First-principles data

According to r²SCAN, Ag2Tl [Cmcm] has an average volume per atom of 20.6 Å³ per atom.
According to GFN1-xTB (tight binding), intermetallic PtAg15 [P-6m2] has an average volume per atom of 18.8 Å³ per atom.
At the HSE06 level, the strontium magnesium titanium nitride SrMgTi2N4 [P4mm] shows an average volume per atom of 13.3 Å³ per atom.
Experiment gives Cu3Se2 (P-421m) a volume of 17.56 Å³/atom (diffraction). At the r²SCAN level, Cu3Se2 [R32] shows an average volume per atom of 16.8 Å³ per atom.
According to MACE-MPA-0 (machine-learned potential), In3AsS3 [Cm] has an average volume per atom of 29.0 Å³ per atom.
According to PBEsol, the tin lead oxide SnPb2O4 [Pmc21] has an average volume per atom of 18.1 Å³ per atom.
When C (Fd-3m) is measured, the volume is 5.67 Å³/atom (303 K, diffraction). At the PET-OMAD-S (machine-learned potential) level, cubic diamond (C) shows an average volume per atom of 5.6 Å³ per atom.
As measured, unstrained MgMoO4 (C2/m) has a volume of 13.23 Å³/atom (293 K, diffraction). At the SevenNet-l3i5 (machine-learned potential) level, beta-MgMoO4 (+4.5% uniaxial strain along [100]) shows an average volume per atom of 14.2 Å³ per atom.